LuPdCuSn (#216) by r2SCAN meta-GGA → lowest optical phonon at the zone centre (negative if imaginary) 94.09 cm⁻¹
chalcopyrite ZnSnAs2 (I-42d), +0.5% biaxial strain in the (001) plane by optPBE-vdW → lowest optical phonon at the zone centre (negative if imaginary) 59.08 cm⁻¹
MgAl2TiO6 (#146), ε_[0001] = -2.4%, uniaxial by r2SCAN meta-GGA → lowest optical phonon at the zone centre (negative if imaginary) 259.3 cm⁻¹
LaRh2PtB (#123), in the unit cell of YRh2PtB by PET-OMat-S (machine-learned potential) → lowest optical phonon at the zone centre (negative if imaginary) 74.09 cm⁻¹
NbS (#187) by DFT-LDA → lowest optical phonon at the zone centre (negative if imaginary) 369.6 cm⁻¹
Au4Sn3 (I4/mmm) by PET-OMat-S (machine-learned potential) → lowest optical phonon at the zone centre (negative if imaginary) 13.76 cm⁻¹
Ta2CrIr (P4/mmm), at 16 GPa by DFT (PBEsol) → lowest optical phonon at the zone centre (negative if imaginary) 119.3 cm⁻¹
AlB2-type YSi2, ε_[1-100] = +2.4%, uniaxial by r2SCAN meta-GGA → lowest optical phonon at the zone centre (negative if imaginary) 129.6 cm⁻¹
Ag2AuTlTiS4 (#111) by HSE06 hybrid DFT → lowest optical phonon at the zone centre (negative if imaginary) 21.07 cm⁻¹
InAl4N5 (#44) by DFT (PBEsol) → lowest optical phonon at the zone centre (negative if imaginary) 122.6 cm⁻¹, mean electronic relative permittivity 5.197, mean lattice thermal conductivity at 300 K 76.92 W/(m K), mean lattice thermal conductivity at 300 K with a single isotope of each element 77.18 W/(m K), long-wavelength refractive index (mean over directions) 2.280 [experimental value: Al0.8In0.2N (alloy, P63mc): electronic permittivity 4.57 (film, in the basal plane, 300 K, spectroscopic ellipsometry)]
RbScO2 (P63/mmc), at 6 GPa by DFT (PBEsol) → lowest optical phonon at the zone centre (negative if imaginary) 78.62 cm⁻¹
LaSi2Al2 (#139) by DFT (PBEsol) → lowest optical phonon at the zone centre (negative if imaginary) 128.9 cm⁻¹, resistivity from phonons at 300 K (in the basal plane) 31.95 μΩ cm, resistivity from phonons at 300 K (along c) 14.34 μΩ cm, electron-phonon coupling constant λ 0.689, electrons' mean free path at 300 K 5.304 nm
alpha-Bi2SeO5 (Aem2) by rVV10 → lowest optical phonon at the zone centre (negative if imaginary) 11.05 cm⁻¹
SrYCuSe3 (#63) by r2SCAN meta-GGA → lowest optical phonon at the zone centre (negative if imaginary) 48.18 cm⁻¹
CsRbK2I4 (P2/m), at 2 GPa by DFT (PBEsol) → lowest optical phonon at the zone centre (negative if imaginary) 15.93 cm⁻¹, mean electronic relative permittivity 3.163, long-wavelength refractive index (mean over directions) 1.779
Be2SeTe (#122) by GFN1-xTB (tight binding) → lowest optical phonon at the zone centre (negative if imaginary) 136.6 cm⁻¹